Experiment gives HfB2 (P6/mmm) a volume of 9.90 Å³/atom (diffraction). When AlB2-type HfB2 (P6/mmm, #191) is calculated with TPSS, the volume is 10 Å³/atom.

When Ti4SnC2Se (P-6m2) is calculated with hybrid DFT (HSE06), the volume is 14 Å³/atom.

We ran r²SCAN+rVV10+SOC on monoclinic HfZrSnSe5Te (Cm, #8) and found that its volume is 27 Å³/atom.

When tetragonal LuCuIn3 (I4mm, #107) is calculated with DFT (PBEsol), the volume is 22 Å³/atom.

Experiment gives Zn (P63/mmc) a volume of 15.21 Å³/atom (diffraction). When hexagonal close-packed Zn (relaxed from Cmcm) is calculated with hybrid DFT (HSE06), the volume is 15 Å³/atom.

When tetragonal AgCuCdSiSe4 (I-4, #82) is calculated with SevenNet-0 (machine-learned potential), the volume is 25 Å³/atom.

When tetragonal InGa2AlSb4 (I-4, #82) (uniaxially strained by +3% along [110]) is calculated with hybrid DFT (HSE06), the volume is 31 Å³/atom.

We ran DFT (PBEsol) on tetragonal TaV (P4/mmm, #123) (superlattice with a 3 + 3 repeat) and found that its volume is 15 Å³/atom.

We ran optB88-vdW on SnCl3 (R-3) and found that its volume is 34 Å³/atom.

When rhombohedral Cs2Rb2BeAsP (R3m, #160) is calculated with DFT (PBEsol), the volume is 38 Å³/atom.

We ran AM05 on triclinic ordered Al2Se2.5S0.5 (P1, #1) and found that its volume is 25 Å³/atom.

We ran optB88-vdW on monoclinic HgAsP (Cm, #8) and found that its volume is 26 Å³/atom.